Computed values

TiNiGa (P-62m) | DFT (r2SCAN) | largest sphere-integrated spin magnetic moment: 0.25 μ_B
Gd8Sn3O8 (C2/m, #12) | DFT (r2SCAN) | largest sphere-integrated spin magnetic moment: 6.86 μ_B
MgNiAl4O8 (R3m, #160) | r2SCAN+U | largest sphere-integrated spin magnetic moment: 1.66 μ_B
MnInAlTe4 (I-4) | r2SCAN+rVV10 | largest sphere-integrated spin magnetic moment: 4.37 μ_B
Ti4Co2Zn5 (P2/m) | DFT (r2SCAN) | largest sphere-integrated spin magnetic moment: 0.70 μ_B
Tl3Sc2CrS6 (C2/m, #12) | DFT (r2SCAN) | largest sphere-integrated spin magnetic moment: 2.80 μ_B
Y2CoRuO6 (P21/c, #14) | r2SCAN+U | largest sphere-integrated spin magnetic moment: 2.57 μ_B | average spin splitting in the highest 1 eV of occupied states: 0.032 eV | average spin splitting in the lowest 1 eV of unoccupied states: 0.025 eV | energy of the most stable non-altermagnetic spin configuration with respect to the most stable altermagnetic one: 0.4 meV per magnetic atom; vs experimental value: ordered moment 1.71 μB (for Co)
MnRuP (Pnma, #62) | DFT (r2SCAN) | largest sphere-integrated spin magnetic moment: 3.76 μ_B | energy of the most stable non-altermagnetic spin configuration with respect to the most stable altermagnetic one: -98 meV per magnetic atom
NaMo2O2(PO4)(P2O7) (P-1, #2) | r2SCAN+U | largest sphere-integrated spin magnetic moment: 0.44 μ_B
Na3Cr3SiS8 (R-3m) | DFT (r2SCAN) | largest sphere-integrated spin magnetic moment: 2.74 μ_B
CoAs2O6 (P-31m, #162) | r2SCAN+U | largest sphere-integrated spin magnetic moment: 2.67 μ_B; vs experimental value: ordered moment 2.66 μB (for Co, low-temperature neutron powder diffraction)
Sr6CuRu2O12 (C2/m, #12) | r2SCAN+U | largest sphere-integrated spin magnetic moment: 1.44 μ_B
Mn2CuAl3 (Cmmm) | DFT (r2SCAN) | largest sphere-integrated spin magnetic moment: 3.09 μ_B
K2AgMgF6 (P4/mmm, #123) | DFT (r2SCAN) | largest sphere-integrated spin magnetic moment: 0.29 μ_B
CoRuF5 (C2/c, #15) | r2SCAN+U | largest sphere-integrated spin magnetic moment: 2.61 μ_B | energy of the most stable non-altermagnetic spin configuration with respect to the most stable altermagnetic one: -1.1 meV per magnetic atom
Zr5VRu4 (P4/mmm) | DFT (r2SCAN) | largest sphere-integrated spin magnetic moment: 2.42 μ_B